Computed values

| formula | space group | case | functional | remark | result | measured |
|---|---|---|---|---|---|---|
| BaCuP | No. 194 | - | DFT-PBEsol | - | elastic constant C$_{33}$ 105.5 GPa; elastic constant C$_{44}$ 39.31 GPa; Poisson's ratio ν$_H$ in the Hill approximation 0.250; isotropic aggregate V$_P$ 4.582 km/s; polycrystalline shear wave velocity 2.645 km/s; Debye temperature (elastic) 310.0 K | - |
| Cd$_2$Hg$_2$ZnTe$_5$ | No. 160 | - | r2SCAN+rVV10 | - | calculated minimum direct band gap 0.293 eV | - |
| In$_5$GaS$_8$ | No. 82 | +2% strain applied along the [110] axis | DFT-PBEsol | - | density of states N(E) averaged over approximately E$_F$ ± 0.4 eV 0.249 states/eV per atom; energy relative to the unstrained structure 1.880 meV atom⁻¹; stress along the uniaxial loading direction (positive for tension) 1.307 GPa | - |
| Rb$_2$Li$_2$TeSe | No. 74 | uniaxial strain ∥ [001]: +2%, transverse dimensions constant | DFT (r2SCAN) | - | average nearest-neighbor distance 3.006 Å; shortest Te–neighbor distance in the first coordination shell 2.911 Å; distance from Te to its farthest first-shell neighbor 2.911 Å | - |
| WVC$_2$ | No. 25 | - | DFT-PBEsol | without LO-TO splitting | highest-frequency Γ mode without LO–TO splitting 650 cm-1 | - |
| Mg3Ir2RhSi3 | P-62m | - | hybrid DFT (HSE06) | - | formation energy from the elements -0.60 eV per atom | - |
| Mo$_2$Rh$_3$Ni | No. 187 | - | PET-OMat-S (machine-learned potential) | - | lowest ω$_{opt}$(Γ) (< 0 if imaginary) 65.84 cm-1 | - |
| Al$_2$In$_2$BiAsSb$_2$ | No. 42 | - | DFT-PBEsol | - | lowest ω$_{opt}$(Γ) (< 0 if imaginary) 41.45 cm-1 | - |
| La2Se2S | R-3m | - | rVV10 | - | maximum zone-centre phonon frequency ω$_{max}$ of the modelled cell 218.2 cm-1 | - |
| cubic calcium metagermanate perovskite | No. 221 | - | r2SCAN+D3(BJ) | - | atomic volume 10.3 Å^3/atom | CaGeO3 (Pnma): volume 10.32 Å³/atom (diffraction) |
| CaCdSi2N4 | I-4 | on the lattice of CaZnSi2N4 | r2SCAN+D4 | doubtful | n$_e$ − n$_o$ -0.045 | - |
| NaIn2Cl3 | Immm | - | BLYP | doubtful: it relaxed to a cell whose proportions differ from the given one's by over 8% | hole eff. mass (directional harmonic avg.) 0.774 mₑ | - |
| antiperovskite Sr3SnO | Pm-3m | +1.6% uniaxial strain along [001], other dimensions held | SCAN | - | energy relative to the unstrained structure 2.075 meV atom⁻¹; stress along the uniaxial loading direction (positive for tension) 1.493 GPa | - |
| cubic CaSiO3 perovskite | Pm-3m | - | DFT (r2SCAN) | - | atomic volume 9.1 Å^3/atom | CaSiO3 (P-1): volume 12.56 Å³/atom (diffraction) |
| TiTaNbC$_3$ | No. 99 | - | SOGGA | - | atomic volume 10.6 Å^3/atom | - |
| BeZnSi2Sb3P | P1 | - | DFT-PBEsol | - | CBM effective mass 0.42 mₑ | - |
| ScAl2N3 | I-4m2 | -2.25% uniaxial strain along [100] | hybrid DFT (HSE06) | - | calculated minimum direct band gap 3.523 eV | - |
| Cs$_2$AuCuSe$_2$ | No. 12 | - | DD-r2SCANH | - | calculated minimum direct band gap 3.247 eV | - |
| AuScS$_2$ | No. 166 | - | DFT (r2SCAN) | - | hole eff. mass (directional harmonic avg.) 0.422 mₑ | - |
| Rb$_4$NaH$_5$ | No. 166 | - | hybrid DFT (HSE06) | - | calculated VBM–CBM gap 3.88 eV | - |
| Sc$_3$As$_2$S | No. 71 | biaxially strained by -1% in the (100) plane | PET-MAD-S 1.6 (machine-learned potential) | - | atomic volume 19.3 Å^3/atom | - |
| GeSi$_2$ | No. 74 | - | GFN1-xTB (tight binding) | - | atomic volume 22.7 Å^3/atom | - |
| Zr$_2$Te$_3$SeCl$_4$ | No. 8 | strained +3% in shear between [100] and [010] | r2SCAN0 | - | calculated VBM–CBM gap 2.31 eV | - |
| η-AuSn4 | Ccce | -0.8% biaxial strain in the (001) plane | r2SCAN+D3(BJ) | - | density of states N(E) averaged over approximately E$_F$ ± 0.2 eV 0.392 states/eV per atom; energy relative to the unstrained structure 1.227 meV atom⁻¹; ⟨σ$_∥$⟩ (tension positive) -0.970 GPa | - |